Computed values

DFT (PBE) run on Ga₄P₂AsSb (space group #156), Si replacing Sb (Si_Sb), site fraction 1/4 finished: length of lattice vector a = 4.003 angstrom, c lattice constant = 13.35 angstrom, average distance from the dopant site to its 4 nearest neighbors = 2.400 angstrom, change in cell volume per atom = -2.430 %
DFT (PBEsol) run on TlW6O18 (space group P6mm) finished: length of lattice vector a = 7.415 angstrom, c lattice constant = 7.618 angstrom
r2SCAN meta-GGA run on WMoP₂As₂ (space group #8), Te replacing As (Te_As) (5-fold site), 25% Te doping finished: length of lattice vector a = 11.63 angstrom, lattice parameter b = 3.225 angstrom, c lattice constant = 5.321 angstrom, average distance from the dopant site to its 5 nearest neighbors = 2.674 angstrom, change in cell volume per atom = 4.364 %
r2SCAN+rVV10 run on Mo4SSeTe6 (space group P3m1) finished: length of lattice vector a = 3.466 angstrom, c lattice constant = 27.67 angstrom
DFT (PBEsol) run on rhombohedral BiAlO₃, Sn replacing Bi (Sn_Bi), site fraction 1/8 finished: length of lattice vector a = 5.354 angstrom, c lattice constant = 13.23 angstrom, average distance from the dopant site to its 6 nearest neighbors = 2.311 angstrom, change in cell volume per atom = -0.414 %
DFT (PBEsol) run on cupric oxide (CuO) (space group #131) finished: length of lattice vector a = 2.898 angstrom, c lattice constant = 5.101 angstrom
DFT (PBE) run on zinc tin nitride (ZnSnN₂) (space group #187) finished: length of lattice vector a = 3.667 angstrom, c lattice constant = 4.524 angstrom, crystallographic density Dx = 6.684 g/cc, mean nearest-neighbour distance = 2.117 angstrom, shortest interatomic distance = 2.117 angstrom
DFT (PBE) run on SnSe2 (space group P6222) finished: length of lattice vector a = 7.466 angstrom, c lattice constant = 8.014 angstrom, crystallographic density Dx = 3.562 g/cc, mean nearest-neighbour distance = 2.582 angstrom, shortest interatomic distance = 2.582 angstrom [expt.: SnSe2 (trigonal, P-3m1): density = 6.01 g/cm³]
DFT (PBEsol) run on Ti₄Pt₄Ge₃Si (space group #38), Zr replacing Ti (Zr_Ti) (site 2 of 3), site fraction 1/8 finished: length of lattice vector a = 4.192 angstrom, lattice parameter b = 8.387 angstrom, c lattice constant = 11.86 angstrom, average distance from the dopant site to its 4 nearest neighbors = 2.612 angstrom, change in cell volume per atom = 1.451 %
DFT (PBEsol) run on FePt2Ni (space group Pmm2) finished: length of lattice vector a = 2.694 angstrom, lattice parameter b = 4.226 angstrom, c lattice constant = 4.665 angstrom, crystallographic density Dx = 15.78 g/cc, mean nearest-neighbour distance = 2.615 angstrom, mean interatomic distance between platinum and its 12 nearest neighbouring atoms = 2.659 angstrom [expt.: FePt2Ni (ferronickelplatinum, P4/mmm): density = 15.39 g/cm³]
DFT (PBEsol) run on BaSc₂HfO₆ (space group #26) finished: length of lattice vector a = 8.205 angstrom, lattice parameter b = 5.391 angstrom, c lattice constant = 5.644 angstrom, crystallographic density Dx = 6.675 g/cc, mean nearest-neighbour distance = 2.126 angstrom, mean interatomic distance between hafnium and its 8 nearest neighbouring atoms = 2.246 angstrom
r2SCAN meta-GGA run on ferroelectric lithium tantalate (space group #161) finished: length of lattice vector a = 5.137 angstrom, c lattice constant = 13.82 angstrom [expt.: a = 5.152, c = 13.778 Å (stoichiometric composition)]
DFT (PBEsol) run on wurtzite indium nitride (space group #186) finished: length of lattice vector a = 3.531 angstrom, c lattice constant = 5.703 angstrom, crystallographic density Dx = 6.948 g/cc, mean nearest-neighbour distance = 2.152 angstrom, mean interatomic distance between indium and its 4 nearest neighbouring atoms = 2.155 angstrom [expt.: a = 3.54, c = 5.74 Å (wurtzite), density = 6.81 g/cm³ (298 K)]
DFT (PBE) run on HfSnTe₂Se₂, atomically thin sheet finished: length of lattice vector a = 3.874 angstrom, lattice parameter b = 7.037 angstrom, mean nearest-neighbour distance = 2.757 angstrom, thickness d from the bottommost to the topmost atom = 3.421 angstrom, mean interatomic distance between tellurium and its 3 nearest neighbouring atoms = 2.970 angstrom
DFT (PBEsol) run on hafnium disilicide (HfSi₂) (space group #15), As replacing Si (As_Si) (next to 4 Hf and 4 Si), site fraction 1/20 finished: length of lattice vector a = 3.667 angstrom, lattice parameter b = 14.38 angstrom, c lattice constant = 3.642 angstrom, average distance from the dopant site to its 8 nearest neighbors = 2.713 angstrom, change in cell volume per atom = 0.691 %
DFT (PBEsol) run on zinc-blende CdS (space group F-43m) finished: length of lattice vector a = 5.824 angstrom, crystallographic density Dx = 4.857 g/cc, mean nearest-neighbour distance = 2.522 angstrom, shortest interatomic distance = 2.522 angstrom [expt.: a = 5.832 Å (X-ray diffraction), density = 4.826 g/cm³ (sphalerite)]